DFT results

Sr2ZrNbO6 in P4/mmm, started as P4mm by AM05 => volume 13.6 Å³/atom
CoNi$_{3}$Si$_{8}$ in Cmmm, +1% isotropic strain within the (001) plane by MACE-MPA-0 (machine-learned potential) => volume 13.4 Å³/atom
Co$_{2}$HfSi$_{2}$ in I4/mmm, under 4 GPa by PET-MAD-S 1.6 (machine-learned potential) => volume 12.8 Å³/atom
Ag9InSnBi in Amm2 by MACE-MPA-0 (machine-learned potential) => volume 20.0 Å³/atom
VGe2Sb in R3m, -1.6% biaxial strain in the (0001) plane by PET-OMAD-S (machine-learned potential) => volume 18.9 Å³/atom
AlB3N4 in Imm2, at 1 GPa by PBE+D3(BJ) => volume 9.6 Å³/atom
4H-zinc monosulfide, starting from the P63mc structure by MACE-MPA-0 (machine-learned potential) => volume 20.2 Å³/atom; vs measured: volume 19.81 Å³/atom (4-layer polytype, diffraction)
carborundum in P3m1, -0.75% isotropic strain within the (0001) plane by GFN1-xTB (tight binding) => volume 11.2 Å³/atom; vs measured: unstrained SiC (R3m): volume 10.35 Å³/atom (diffraction)
Fe2CoPd5 in P4/mmm, -1.5% biaxial strain in the (100) plane by PBEsol => volume 13.2 Å³/atom
TlGeI$_{3}$ in R3m, uniaxially strained by -0.8% along [0001] by r2SCAN => volume 43.4 Å³/atom
AlB$_{2}$As$_{3}$ in Fmm2 by rev-vdW-DF2 => volume 21.9 Å³/atom
cubic niobium(III) nitride by LDA => volume 10.3 Å³/atom; vs measured: volume 10.52 Å³/atom (diffraction)
pyrite-type PtSb2 in Pa-3 by PET-OMAD-S (machine-learned potential) => volume 22.5 Å³/atom; vs measured: volume 22.28 Å³/atom (diffraction)
InBP$_{2}$ in R3m by PET-MAD-S 1.6 (machine-learned potential) => volume 18.2 Å³/atom
indium monoantimonide by PET-MAD-S 1.6 (machine-learned potential) => volume 35.0 Å³/atom; vs measured: volume 33.85 Å³/atom (diffraction)
LiCu in Pm$\bar{3}$m by PBE => volume 12.8 Å³/atom
trigonal Al2LuO6Y in P-3m1, #164, -1.2% biaxial strain in the (0001) plane by MACE-MPA-0 (machine-learned potential) => volume 11.6 Å³/atom
Zn$_{3}$In$_{2}$O$_{6}$ in P3m1 by SevenNet-l3i5+D3(BJ) (machine-learned potential) => volume 13.1 Å³/atom
AuSi4 in Ccce, at 10 GPa by PET-OMat-S (machine-learned potential) => volume 15.2 Å³/atom
Li$_{4}$Fe$_{3}$NiO$_{8}$ in R$\bar{3}$m by PBEsol => volume 8.1 Å³/atom
liberite (lithium beryllium silicate), uniaxially strained by +0.75% along [010] by PBEsol => volume 8.9 Å³/atom; vs measured: unstrained Li2BeSiO4 (Pc): volume 8.88 Å³/atom (diffraction)
Ag$_{4}$PbP$_{10}$ in R3m by PBEsol => volume 20.5 Å³/atom
Sr$_{2}$SbNbO$_{6}$ in Pmm2 by PW91 => volume 16.9 Å³/atom
Pb$_{2}$TiTaO$_{6}$ in P4/mmm, under 12 GPa by SevenNet-0 (machine-learned potential) => volume 12.4 Å³/atom